Computed values

| Formula | Symmetry | Functional | Mean atomic volume [Å^3/atom] | measured |
|---|---|---|---|---|
| MgZrIrPt | I-4m2 | DFT-r2SCAN | 17 | - |
| La₆Cu₈P₈O₃ | C222 | DFT-r2SCAN | 17 | - |
| KNi2In9 | P6/mmm | DFT-r2SCAN | 24 | volume = 23.64 Å³/atom (293 K, diffraction) |
| Ti₁₃Se₂₄ | P-1 | DFT-r2SCAN | 22 | - |
| RbSiHSe₃ | C2/m | r2SCAN+rVV10 | 25 | - |
| ScMg₅Pd₄ | P4/mmm | DFT-r2SCAN | 17 | - |
| Ti₄NiInN₂ | P-6m2 | DFT-r2SCAN | 13 | - |
| YTi2TaO8 | C2/m | DFT-r2SCAN | 12 | - |
| La₄AmN₅ | I4 | DFT-r2SCAN | 18 | - |
| BaZn₂Sn₂ | I4/mmm | DFT-r2SCAN | 25 | BaZn2Sn2 (P4/nmm): volume = 24.92 Å³/atom (diffraction) |
| LiCuSn₂Cl₆ | R3 | r2SCAN+rVV10 | 24 | - |
| BaIrO3 | P63/mmc | DFT-r2SCAN | 15 | BaIrO3 (Pm-3m): volume = 13.79 Å³/atom (diffraction) |
| Ti₃Ir₄In | P4/mmm | DFT-r2SCAN | 15 | - |
| ScNiRuIn | Pmmm | DFT-r2SCAN | 16 | - |
| Sr3Zn3Si2 | Cmcm | DFT-r2SCAN | 26 | - |
| C₂₈H₂₂Cl₂N₄O₈Re₂ | P-1 | r2SCAN+rVV10 | 11 | - |